Simulation summary

AlLa2O6Ru [I4/m], +1% biaxial strain parallel to (001) | LDA | electronic DOS in a window of about ±0.2 eV centered on the Fermi energy: 0.463 states/eV per atom | spin polarization around the Fermi energy: -66.80 % | max. atomic spin moment ms: 0.677 Bohr magnetons
Heusler Ag2InLa | SCAN | electronic DOS in a window of about ±0.2 eV centered on the Fermi energy: 0.352 states/eV per atom | ⟨vF⟩: 6.982 10⁵ m/s
GeIn2Lu [P4/mmm] | PBE | electronic DOS in a window of about ±0.2 eV centered on the Fermi energy: 0.404 states/eV per atom | ⟨vF⟩: 7.499 10⁵ m/s
GeNiPdSi [Pm], ε_[100] = +1.6%, uniaxial | PBEsol | electronic DOS in a window of about ±0.2 eV centered on the Fermi energy: 0.304 states/eV per atom
ordered NiGe0.5Si0.5 [P21/m], at p = 5 GPa | PBE | electronic DOS in a window of about ±0.2 eV centered on the Fermi energy: 0.275 states/eV per atom
AgH2LiO2 [Pm] | PBEsol | electronic DOS in a window of about ±0.2 eV centered on the Fermi energy: 0.037 states/eV per atom
Sn [Pm-3m] | LAK (remark: doubtful) | electronic DOS in a window of about ±0.2 eV centered on the Fermi energy: 0.603 states/eV per atom | ⟨vF⟩: 12.94 10⁵ m/s
rock-salt ZrN [Fm-3m], +3% uniaxial strain along [111] | PBEsol | electronic DOS in a window of about ±0.2 eV centered on the Fermi energy: 0.327 states/eV per atom | ⟨vF⟩: 9.968 10⁵ m/s | strain energy Es: 10.73 meV/atom | uniaxial stress (tension positive): 9.695 GPa
In2Sr [P63/mmc], ε_[1-100] = -1%, uniaxial | PBE | electronic DOS in a window of about ±0.2 eV centered on the Fermi energy: 0.170 states/eV per atom | strain energy Es: 0.592 meV/atom | uniaxial stress (tension positive): -0.603 GPa
GePdPt3Si3 [Pm] | WC | electronic DOS in a window of about ±0.2 eV centered on the Fermi energy: 0.260 states/eV per atom
MoS4Ti [P-6m2], constrained to the ZrMoS4 lattice | LDA (remark: doubtful) | electronic DOS in a window of about ±0.2 eV centered on the Fermi energy: 0.257 states/eV per atom
fcc Au | PBEsol | electronic DOS in a window of about ±0.2 eV centered on the Fermi energy: 0.283 states/eV per atom | ⟨vF⟩: 13.40 10⁵ m/s | G_VRH: 24.47 GPa | E_VRH: 70.16 GPa | C12: 167.4 GPa | C44: 36.35 GPa; vs expt.: shear modulus = 27.8 GPa (298 K), Young's modulus = 78 GPa (fcc), C12 = 163 GPa (single crystal, 300 K), C44 = 42 GPa (cubic, single crystal, 296.5 K)